Calculated properties

BiBaO2Br (100) surface in I4mm, 6.1 Å film / DFT (PBE) / calculated energy band gap 1.59 eV
PbTe, (001) film, about 10 Å thick, with Sn for the outermost Pb / hybrid DFT (HSE06) (remark: doubtful: the step to a band edge, which was taken from another method's bands, may not hold here) / calculated energy band gap 0.72 eV
ordered Cd0.2Zn0.8Se in I-4m2 / vdW-DF-cx / calculated energy band gap 1.25 eV [experimental value: Cd0.2Zn0.8Se (alloy, zincblende, F-43m): band gap 2.37 eV (film, 300 K, spectroscopic ellipsometry)]
wurtzite AlAs in P63mc, (10-10) surface, 10.4 Å film / hybrid DFT (HSE06) / calculated energy band gap 2.25 eV [experimental value: bulk AlAs (zincblende, F-43m): band gap 2.15 eV (300 K, indirect)]
BiSbS3 in Cm, 2D sheet, 2 layers / hybrid DFT (HSE06) / calculated energy band gap 1.49 eV
ordered In0.75Ga0.25P0.75As0.25 in P1 / r2SCAN+rVV10 / calculated energy band gap 0.85 eV
θ-Al2O3 (001) surface, 16.5 Å film / DFT (r2SCAN) / calculated energy band gap 3.68 eV [experimental value: bulk Al2O3 (θ, C2/m): band gap 7.4 eV]
ordered GeS0.5Se0.25Te0.25 in Pm / DFT (PBEsol) / calculated energy band gap 0.51 eV
AlGa5N3As3 in Pm / PBE+D3(BJ) / calculated energy band gap 0.00 eV
wurtzite ZnS in P6_3mc / LAK / calculated energy band gap 3.11 eV [experimental value: band gap 3.91 eV (2H, 2 K, gap at Gamma)]
Al2Cu, (100) film, about 9 Å thick, with Co for the outermost Al / DFT (PBE) / calculated energy band gap 0.00 eV
Mg5CdSe6 in P3m1 / DFT-LDA / calculated energy band gap 1.72 eV
K3P in P6_3/mmc / PBE0@PBE / calculated energy band gap 1.40 eV
YAlN2 in P3m1, (11-20) surface, 5.2 Å film / DFT (PBEsol) / calculated energy band gap 1.41 eV
PbCsBrCl2 in Pmn2_1 / r2SCAN0 / calculated energy band gap 4.96 eV [experimental value: PbCsBrCl2 (alloy, Pnma): band gap 2.88 eV]
Sb2SeTe2 (010) surface in C2/m, 8.4 Å film / hybrid DFT (HSE06) / calculated energy band gap 0.82 eV [experimental value: bulk Sb2SeTe2 (alloy, R-3m): band gap 0.42 eV (98 K, FTIR)]
ScGaO3 in R3c / B3LYP / calculated energy band gap 5.99 eV
Y2LaH6F3 in R-3m / DFT (PBEsol) / calculated energy band gap 1.72 eV
SnSi2Ge3 (010) surface in Imm2, 18.2 Å film, hydrogen-capped / HSE06@PBE / calculated energy band gap 1.04 eV
ordered Ga0.6Al0.4Sb (100) surface in I-4m2, 8.8 Å film / PBE+D3(BJ) / calculated energy band gap 0.69 eV [experimental value: Ga0.6Al0.4Sb (alloy, F-43m): band gap 1.16 eV (300 K, cast ingot, p-type 8.6e17 to 2.8e18 cm-3, optical)]
PbSnGe2Se4 in Pm / GW (G0W0 from PBE) / calculated energy band gap 0.84 eV
ordered Si1.5Ge1.5N4 in C2 / DFT (PBEsol) / calculated energy band gap 2.73 eV
ZnGaInO4 (11-20) surface in R3m, 4.9 Å film / DFT (PBEsol) / calculated energy band gap 1.12 eV [experimental value: bulk ZnGaInO4 (R-3m): band gap 3.27 eV (powder, optical gap)]
KSbS2 (001) surface in C2/c, 8.8 Å film / PBE0@PBE / calculated energy band gap 2.82 eV [experimental value: bulk KSbS2 (C2/c): band gap 1.67 eV (polycrystal, 300 K, database entry flagged as not calculated)]
corundum-type Rh2O3 (0001) surface, 7.0 Å film / DFT (PBE) / calculated energy band gap 0.30 eV [experimental value: bulk Rh2O3 (Rh2O3-I, corundum, R-3c): optical gap 1.22 eV (indirect, weak transition near 830 nm, reflectance)]
AlN, film with its surfaces parallel to the (11-20) planes, about 8 Å thick / PBE0@PBE / calculated energy band gap 4.64 eV
ordered Sn0.25Ge0.25Si0.5O2 in C2 / DFT (PBEsol) / calculated energy band gap 3.38 eV
NaH (110) surface in Fm-3m, 11.9 Å film / DFT (r2SCAN) / calculated energy band gap 3.39 eV
ordered SrClBr0.5I0.5 (11-20) surface in R3m, 9.6 Å film / HSE06@PBE / calculated energy band gap 4.73 eV
ordered Ti0.75Zr0.25O2 in P-42m / DFT (r2SCAN) / calculated energy band gap 2.84 eV
Sn2Ni3Cu, film with its surfaces parallel to the (001) planes, about 13 Å thick ({001} on the underlying tetragonal axes), with Si for the outermost Sn / DFT (PBE) / calculated energy band gap 0.00 eV
ordered PdSi0.5Ge0.5 (001) surface in P2_1, 10.7 Å film / DFT (r2SCAN) / calculated energy band gap 0.00 eV